Calculated properties

| Crystal | Space group | Method | Theoretical energy band gap [eV] | experiment |
|---|---|---|---|---|
| Ga5Ge3 | C2/m, monoclinic | r2SCAN meta-GGA | 0.00 | - |
| Na2Ni3Cl8 | R-3m | r2SCAN+U | 3.27 | - |
| BaFeO2 | P3121 | r2SCAN+U | 1.43 | - |
| AgCd2FeTe4 | I-42m, tetragonal | HSE06 hybrid DFT | 1.08 | - |
| Cr2CoGa | P-3m1, trigonal | r2SCAN meta-GGA | 0.00 | - |
| A15 Nb3Al | Pm-3n | r2SCAN meta-GGA | 0.00 | band gap = 0 eV (a metal, no gap) |
| Y2Ge3N4 | P-4m2, tetragonal | r2SCAN meta-GGA | 0.00 | - |
| La6In2BCl | Fm-3m, cubic | HSEsol | 0.00 | - |
| SrCO3 | C2/c, monoclinic | HSE06 hybrid DFT | 7.03 | - |
| Zr5O2N4I4 | P-3m1 | r2SCAN+rVV10 | 0.94 | - |
| Tc7SiO24 | Pm-3m, cubic | r2SCAN meta-GGA | 0.00 | - |
| Cd8Te7Se | F-43m | GW (G₀W₀@HSE06) | 1.76 | - |
| CuPO4 | Pnma, orthorhombic | r2SCAN+U | 0.10 | - |
| AlHfO2(BO3) | P-1, triclinic | r2SCAN meta-GGA | 5.42 | - |
| InPaO4 | C2/c | DD-r2SCANH with spin-orbit coupling | 5.09 | - |
| stannite Cu2HgSiTe4 | - | HSE06 hybrid DFT | 0.85 | - |
| Li2C2 | Immm, orthorhombic | HSE06 hybrid DFT | 4.72 | - |
| Al2CO | I-42d, tetragonal | HSE06 hybrid DFT | 2.84 | - |
| defect chalcopyrite CdGa2Se4 | I-4 | DD-RSH-CAM with spin-orbit coupling | 2.75 | band gap = 2.43 eV |
| Ba2Ag(PO4)2 | P2_1/c, monoclinic | r2SCAN meta-GGA | 0.61 | - |
| K14LaTcSi4O20 | I-4, tetragonal | HSE06 hybrid DFT | 1.03 | - |
| Mg3Ti5N4 | P63/mmc | r2SCAN meta-GGA | 0.00 | - |
| SrRu2O4 | P21/m | r2SCAN meta-GGA | 0.59 | - |
| SrZr2O5 | P1 | r2SCAN meta-GGA | 3.51 | - |
| InVTe3 | Pnma, orthorhombic | r2SCAN+rVV10 | 0.26 | - |
| CsKAg4Te2Se | C2/m, monoclinic | HSE06 hybrid DFT | 0.78 | - |
| YMgCu4 | F-43m, cubic | r2SCAN meta-GGA | 0.00 | - |
| Cu7Ni2H6Si12CO38 | P-1, triclinic | r2SCAN+U+rVV10 | 1.96 | - |
| NiAlBO4 | Pnma | HSE06 hybrid DFT | 5.59 | - |
| NaCoTaO4 | P4122 | r2SCAN+U | 3.48 | - |
| WGa9 | P4/mmm, tetragonal | r2SCAN meta-GGA | 0.00 | - |
| KLaRe2O6 | Cmmm, orthorhombic | HSE06 hybrid DFT | 2.35 | - |